Calculated properties

argutite (GeO₂), (101) surface plane, 7.3 Å thick film; HSE06@PBE; computed VBM–CBM gap 4.06 eV [experiment: bulk GeO2 (rutile, P42/mnm): band gap = 4.68 eV (10 K, optical absorption)]
Mg₃CTe in #221, neutral hydrogen interstitial defect (Hᵢ), 35-atom cell, μ_i = μ_i(pure element); PBEsol; defect formation enthalpy ΔH_f 0.60 eV
AgAl in #166, (101̄0) surface plane, 6.7 Å thick film; EAM (force field); surface formation energy 1.10 J/m²
zinc-blende SiGe, (110) surface plane, d_slab = 9.8 Å, hydrogen termination; HSE06@PBE; ionisation energy 4.86 eV
InGaAl₂N₄ in #8, (010) surface plane, 8.1 Å thick film; LAK (remark: doubtful: it includes the strain energy of another functional's geometry); surface formation energy 1.84 J/m²
CSi5 in P3m1, B substituting for Si (site 2 of 5), 1 in 20; PBE; cell parameter a 3.537 Å; c-axis lattice parameter 8.924 Å; mean distance between the dopant and its 4 nearest neighbours 2.007 Å; relative change in volume per atom -4.963 %
Mo₃S₄Se₂ in #8; PBE+D3(BJ); directional harmonic mean hole mass ⟨1/m_h*⟩⁻¹ 0.776 m₀
W₄Ge₃Si₅ in #38, substitutional aluminum impurity at the germanium site (AlGe) (site 2 of 3), 1 in every 6 substituted; PET-OMat-S (machine-learned potential); substitution energy E_sub -0.57 eV
sulvanite-type Cu3TaSe4 in P-43m; PBE; ε_∞ (isotropic average) 6.836; isotropically averaged refractive index n(λ → ∞) 2.615; refractive index difference n_e − n_o 0.000
Ga₃AlSb₄ in #8, (010) surface plane, 10.8 Å thick film; MACE-MPA-0 (machine-learned potential); surface formation energy 0.47 J/m²
Au₃CuSn₄ in #12, (100) surface plane, 16.2 Å thick film; PW91; density of electronic states g(E) within roughly 0.2 eV on either side of the Fermi level 0.431 states/eV per atom
SnGe₂Si₃N₈ in #6, substitutional aluminum impurity at the silicon site (AlSi) (site 2 of 3), 1 in every 9 substituted; PBE+D3(BJ) (remark: doubtful); total spin moment per cell 0.000 μ_B; maximum spin magnetic moment on a single atom 0.000 μ_B
Zn₄SeS₃ in #8; SevenNet-0 (machine-learned potential); ΔH_mix relative to ZnSe (P63mc) and ZnS (P63mc) 8.742 meV/atom
Cs₂S₃ in #36, (100) surface plane, 7.6 Å thick film; PBEsol; ionisation energy 4.28 eV
HfSnO₄ in #65, (010) surface plane, 3.4 Å thick film; LDA (remark: doubtful: it includes the strain energy of another functional's geometry); surface formation energy 2.27 J/m²
L12 Fe3Ni in Pm-3m; PBEsol (remark: doubtful); enthalpy of mixing ΔH_mix with respect to pure Fm3̄m nickel and Fm3̄m iron 5.818 meV/atom
InGa₂PAs₂ in #156, (112̄0) surface plane, 4.0 Å thick film; r2SCAN; CBM depth below vacuum 3.57 eV
Cd3STe2 in I-4m2, (100) surface, 6.8 Å film; LDA; ionisation energy 5.52 eV
MoAlB MAB phase, (001) surface plane, 6.2 Å thick film; vdW-DF; density of electronic states g(E) within roughly 0.2 eV on either side of the Fermi level 0.702 states/eV per atom
spinel CoGa₂O₄, neutral gallium vacancy defect (VGa), 28-atom cell, μ_i = μ_i(pure element); PBE (remark: doubtful); defect formation enthalpy ΔH_f 4.66 eV
In₃Al₂As₅ in #160, (112̄0) surface plane, 4.2 Å thick film; LDA; ionisation energy 5.43 eV
MnMoO₄ in #13, neutral molybdenum vacancy defect (VMo), supercell of 24 atoms; r2SCAN (remark: not the ground state); average displacement of first-nearest-neighbor atoms away from the defect site 0.050 Å; largest host-atom relaxation distance 0.304 Å
NiPt in #187; PBE; volume per atom 13.6 Å³/atom
NaCrSe₂ in #166, (112̄0) surface plane, 7.4 Å thick film; r2SCAN; nearest-neighbor distance averaged over all atoms 2.569 Å; geometric slab thickness excluding atomic radii 5.820 Å; shortest nearest-neighbor distance 2.416 Å
LuNbSe₆ in #6, freestanding sheet, N = 2 layers; PBE+D3(BJ) (remark: doubtful); cleaving energy 0.45 J/m²
CdHgSeTe in #156, neutral antisite mercury on the selenium sublattice (HgSe), supercell of 36 atoms; PBEsol; average displacement of first-nearest-neighbor atoms away from the defect site 0.208 Å; largest host-atom relaxation distance 0.506 Å
WMoN₂ in #44, (100) surface plane, 7.2 Å thick film; PBEsol (remark: doubtful: it includes the strain energy of another functional's geometry); surface formation energy 2.42 J/m²
TaWS₃Se in #156; optB88-vdW; density of electronic states g(E) within roughly 0.4 eV on either side of the Fermi level 0.345 states/eV per atom
Sr3Ca3Au2Hg2 in Amm2; PBEsol; formation energy from the elements -0.57 eV/atom
rock-salt PbSe in Fm-3m, (001) surface, 9.1 Å film; RPBE (remark: doubtful: it includes the strain energy of another functional's geometry); surface formation energy 0.12 J/m²
SnSi₃ in #1, substitutional boron impurity at the silicon site (BSi) (site 9 of 9), 1 in every 18 substituted; PBEsol; cell parameter a 3.902 Å; b-axis lattice constant 6.945 Å; c-axis lattice parameter 10.66 Å; mean distance between the dopant and its 4 nearest neighbours 2.197 Å; relative change in volume per atom -3.580 %
rock-salt MgS in #225; MACE-MPA-0 (machine-learned potential); volume per atom 17.7 Å³/atom [experiment: volume = 17.61 Å³/atom (diffraction)]